Simulation summary

Crystal	Space group	System	experiment	Theory	Remark	Result
DySbTe<sub>3</sub>	R3m	-	-	derived from perturbation theory for the dielectric response (r²SCAN)	-	largest principal refractive index 4.23; average Sb BEC 4.95 e
Au<sub>2</sub>InTe<sub>3</sub>	Cc	(101) surface	-	r²SCAN+rVV10	-	surface formation energy 0.38 J m-2
β-InSe	P6<sub>3</sub>/mmc	-	density 5.55 g/cm³ (hexagonal)	optB86b-vdW	-	volumetric mass density 5.39 g/cm³; formation energy ΔE<sub>cp</sub> relative to the most competing phases -15 meV/atom
TbHTe	P-6m2	-	-	DFT-r2SCAN	-	formation energy from the elements -1.37 eV/atom
gurimite (Ba<sub>3</sub>V<sub>2</sub>O<sub>8</sub>)	-	-	-	DFT-r2SCAN	without LO-TO splitting	ω<sub>max</sub>(Γ) 871 1/cm
CuCd<sub>2</sub>AlTe<sub>4</sub>	I-4	-	-	r²SCAN+rVV10	-	net magnetization 0.00 μ_B/atom
Y<sub>3</sub>Te<sub>2</sub>Se<sub>2</sub>	C2/m	(001) surface	-	r²SCAN+rVV10	-	surface formation energy 0.53 J m-2
Sc2SiTe4	C2/m	-	-	r²SCAN+rVV10	-	largest principal value of the r2SCAN BTE lattice thermal conductivity tensor at room temperature 1.47 W/(m K)
Cu(NH3)2(C2N3)2	P21/c	-	-	DFT-HSE06	-	calculated minimum direct band gap 4.03 eV
Ca3MgAl8	R3m	-	-	DFT-r2SCAN	-	r2SCAN London penetration depth λ<sub>L</sub> in the clean limit, including any SOC correction 39 nm; intrinsic coherence length ξ<sub>0</sub> (r²SCAN, SOC-corrected where applicable) 1226 nm; λ<sub>ep</sub>⟨(ħω)²⟩ in r²SCAN, including any correction for spin–orbit coupling 267 meV²; ω<sub>log</sub> (r2SCAN, with any SOC correction) 22.1 meV
SrCa(O<sub>2</sub>)<sub>2</sub>	C2	-	-	perturbation theory (r²SCAN)	-	ε<sub>∞</sub> (AMSET input) 3.1
Ni<sub>19</sub>Ge<sub>12</sub>	C2	-	-	DFT-r2SCAN	-	fraction of the positive contribution to thermal expansion canceled by modes with negative Grüneisen parameters at room temperature (r2SCAN) 0.00 %; r2SCAN full-QHA average linear CTE at room temperature 13.4 ×10⁻⁶ K⁻¹; per-kelvin thermal expansion mismatch stress on a silicon wafer (using the r2SCAN expansivity) 2.47 MPa/K
Ag<sub>2</sub>GaAlO<sub>4</sub>	P-3m1	temperature: 300	-	DFT-HSE06	-	c-axis κ<sub>l</sub> at room temperature obtained by solving the BTE at the HSE06 level 26.05 W/(m K)
Fe<sub>6</sub>Co	R-3m	(10-10) surface	-	DFT-r2SCAN	-	WF 4.11 eV
Cs<sub>2</sub>PtS<sub>2</sub>	Immm	-	-	r²SCAN+rVV10	-	a-axis lattice thermal conductivity at room temperature (r2SCAN, phonon BTE) 10.00 W/(m K); b-axis κ<sub>l</sub> at room temperature obtained by solving the BTE with the r²SCAN functional 2.01 W/(m K); c-axis lattice thermal conductivity at room temperature from the Boltzmann transport equation with r2SCAN 2.28 W/(m K); cutoff MFP giving half of the total lattice thermal conductivity at room temperature by the BTE with the r2SCAN meta-GGA 20.8 nm; Tr(κ<sub>L</sub>)/3 of the isotopically pure material at room temperature (BTE, r2SCAN functional) 4.80 W/(m K); proportion of heat-carrying phonon scattering due to four-phonon interactions in an r2SCAN BTE calculation at room temperature 13.1 %
NiTi<sub>2</sub>O<sub>5</sub>	Cmcm	-	-	DFT-r2SCAN	-	net magnetization 0.00 μ_B/atom
La<sub>3</sub>Ta<sub>2</sub>N<sub>6</sub>	I4/mmm	-	volume 15.38 Å³/atom (293 K, diffraction)	DFT-r2SCAN	-	volume per atom 15.2 Å³ per atom
TiSn<sub>2</sub>O<sub>4</sub>	P4<sub>2</sub>/mbc	-	band gap 1.5 eV (powder, surface photovoltage spectroscopy)	DFT-HSE06	-	calculated band gap E<sub>g</sub> 1.91 eV
NiWO4	P2/c	(11-1) surface	-	DFT-r2SCAN	-	surface formation energy 0.91 J m-2
La<sub>4</sub>O<sub>4</sub>S<sub>3</sub>	Amm2	-	-	DFT-HSE06	-	calculated minimum direct band gap 3.40 eV; calculated E<sub>g</sub> (with SOC) 3.40 eV
Ca<sub>3</sub>Ga<sub>2</sub>Si<sub>3</sub>O<sub>12</sub> garnet	-	-	-	r²SCAN with independent particles and HSE06's gap	-	V-number 69.3
FeCo<sub>5</sub>	P-3m1	-	-	DFT-r2SCAN	-	volume per atom 11.1 Å³ per atom
Ca<sub>30</sub>FeVO<sub>32</sub>	P4/mmm	-	-	Boltzmann equation in r²SCAN+U	without scattering by spins	lattice thermal conductivity anisotropy κ<sub>max</sub>/κ<sub>min</sub> at room temperature (r2SCAN+U, BTE) 1.04; smallest principal value of the r2SCAN+U lattice thermal conductivity tensor at room temperature 12.5 W/(m K); orientation-averaged phonon thermal conductivity at room temperature from r²SCAN+U Boltzmann transport calculations 12.67 W/(m K)
Zr<sub>3</sub>FeN	Cmcm	(011) surface	-	DFT-r2SCAN	-	surface formation energy 1.90 J m-2